{"compound": "In4SnTe7", "space_group": "Pmn21", "method": "r2SCAN+rVV10", "dNN(In–Te) [Å]": 2.74, "dNN(Sn–Te) [Å]": 2.95}
{"compound": "LiCuMn2O6", "space_group": "Cm", "method": "r2SCAN+U", "lithium electric field gradient (Vzz) [×10²¹ V/m²]": -0.092, "EFG asymmetry (Li)": 0.84, "Li quadrupolar coupling constant CQ (absolute value) [MHz]": 0.089, "Li NQR frequency ν_NQR (highest line) [MHz]": 0.049, "copper electric field gradient (Vzz) [×10²¹ V/m²]": -14.8, "EFG asymmetry (Cu)": 0.28}
{"compound": "HgIr(PO4)2", "space_group": "C2/m", "method": "r²SCAN", "net magnetic moment μ [μB/atom]": 0.08}
{"compound": "Ba2InGa2As4", "space_group": "C2/m", "method": "r2SCAN+rVV10", "shear modulus G [GPa]": 21.8, "Young's modulus [GPa]": 56.9, "Poisson's ratio σ": 0.30, "D_calc [g/cm3]": 5.82, "bulk modulus [GPa]": 48.1, "A^U": 0.73}
{"compound": "WRh5Ga4", "space_group": "P4/mmm", "method": "r²SCAN", "interband part of Im ε(ω) at a photon energy of 0.5 eV": 49, "interband part of Im ε(ω) at a photon energy of 0.75 eV": 38, "interband part of Im ε(ω) at a photon energy of 1 eV": 34, "interband part of Im ε(ω) at a photon energy of 1.25 eV": 29, "interband part of Im ε(ω) at a photon energy of 1.5 eV": 25, "interband part of Im ε(ω) at a photon energy of 2 eV": 19}
{"compound": "YbFe2O4", "space_group": "C2/m", "method": "r2SCAN+U", "average volume per atom [Å^3/atom]": 12.4, "measured": "YbFe2O4 (R-3m): volume = 12.33 Å³/atom (diffraction)"}
{"compound": "MgNiRh2B", "space_group": "P4/mmm", "method": "r²SCAN", "shear modulus G [GPa]": 96.3, "Young's modulus [GPa]": 246, "Poisson's ratio σ": 0.28, "D_calc [g/cm3]": 7.82, "bulk modulus [GPa]": 183, "A^U": 0.75}
{"compound": "Rb2CrNpSe4", "space_group": "P2/m", "method": "r2SCAN+rVV10", "formation energy [eV per atom]": -1.38}
{"compound": "RbScP2S6", "space_group": "Fdd2", "method": "r2SCAN+rVV10", "rubidium 4p occupation number per atom": 6.0, "Rb 4p-band center vs. VBM (occupied states) [eV]": -9.57, "scandium 3d occupation number per atom": 1.6, "phosphorus 3p occupation number per atom": 2.9, "sulfur 3p occupation number per atom": 4.6, "S 3p-band center vs. VBM (occupied states) [eV]": -1.90}
{"compound": "Ti2Pd5", "space_group": "C2/c", "method": "r²SCAN", "resistivity × MFP, worst axis [×10⁻¹⁶ Ω m²]": 22.2}
{"compound": "CaCd4O5", "space_group": "I4/m", "method": "HSE06", "computed band gap Eg [eV]": 1.63}
{"compound": "Ba3Cu2Ag4", "space_group": "C2/m", "method": "r²SCAN", "barium 5p occupation number per atom": 6.0, "EF-referenced center of mass of the occupied Ba 5p partial DOS [eV]": -14.16, "copper 3d occupation number per atom": 9.9, "EF-referenced center of mass of the occupied Cu 3d partial DOS [eV]": -2.62, "silver 4d occupation number per atom": 9.9, "EF-referenced center of mass of the occupied Ag 4d partial DOS [eV]": -5.09}
{"compound": "Ba2YFeO6", "space_group": "Fm-3m", "method": "r2SCAN+U", "paramagnetic Curie temperature θp [K]": -60}
{"compound": "Mg5In5Ga2", "space_group": "C2/m", "method": "r²SCAN", "average volume per atom [Å^3/atom]": 22.0}
{"compound": "La2MnZnC", "space_group": "P4/mmm", "method": "r²SCAN", "interband part of Im ε(ω) at a photon energy of 3 eV": 9.1, "interband part of Im ε(ω) at a photon energy of 5 eV": 6.7}
{"compound": "Na2AgNiBr6", "space_group": "P1", "method": "r2SCAN+U+rVV10 shifted to the HSE06 gap", "real part of the refractive index at 589 nm with the electric field 25° off the a axis": 1.23, "n (λ = 589 nm, E at 7° to c)": 1.73, "n (λ = 589 nm, E at 61° to b)": 1.88}
{"compound": "Ca2MoO4F", "space_group": "C2/m", "method": "r2SCAN+U", "VB1–VB2 splitting in the spin channel of the VBM [eV]": 0.03}
{"compound": "Ca3Mg3InGa2", "space_group": "P-62m", "method": "r²SCAN", "hyperbolic window width [eV]": 0.21, "average imaginary part of the interband relative permittivity (800–2500 nm)": 28}
{"compound": "Zr2Pd3Au3", "space_group": "R32", "method": "r²SCAN", "L* value": 79, "CIELAB a*": -4, "CIE b*": 11, "C* value in CIELAB color space": 11}
{"compound": "ScTi2Se4", "space_group": "C2/m", "method": "r²SCAN", "elastic modulus c44 [GPa]": 43.4, "elastic modulus c55 [GPa]": 42.1, "elastic modulus c66 [GPa]": 41.7, "elastic modulus c15 [GPa]": -2.0, "elastic modulus c25 [GPa]": 5.5, "elastic modulus c35 [GPa]": 10.5}
{"compound": "Mg2Rh5Ge", "space_group": "Pbam", "method": "r²SCAN", "intensity reflection coefficient at 450 nm [%]": 61, "intensity reflection coefficient at 550 nm [%]": 60, "intensity reflection coefficient at 633 nm [%]": 62, "intensity reflection coefficient at 650 nm [%]": 62}
{"compound": "MgTi4O8", "space_group": "F-43m", "method": "r2SCAN+U", "magnesium electric field gradient (Vzz) [×10²¹ V/m²]": -0.075, "EFG asymmetry (Mg)": 0.82, "Mg quadrupolar coupling constant CQ (absolute value) [MHz]": 0.362, "Mg NQR frequency ν_NQR (highest line) [MHz]": 0.099, "titanium electric field gradient (Vzz) [×10²¹ V/m²]": 3.26, "EFG asymmetry (Ti)": 0.27}
{"compound": "Zr6C2N", "space_group": "P42/mnm", "method": "r²SCAN", "Drude plasma frequency [eV]": 3.51, "square root of the mean-square Fermi velocity [×10⁵ m/s]": 3.34, "ρ0λ product [×10⁻¹⁶ Ω m²]": 14.9, "lowest Drude plasma frequency [eV]": 3.36, "largest intraband plasma frequency [eV]": 3.78, "electrical resistivity times electron mean free path (ρ·λ) for transport along the best axis [×10⁻¹⁶ Ω m²]": 13.6}
{"compound": "V12FeGe3", "space_group": "Pmmm", "method": "r²SCAN", "computed band gap Eg [eV]": 0.00}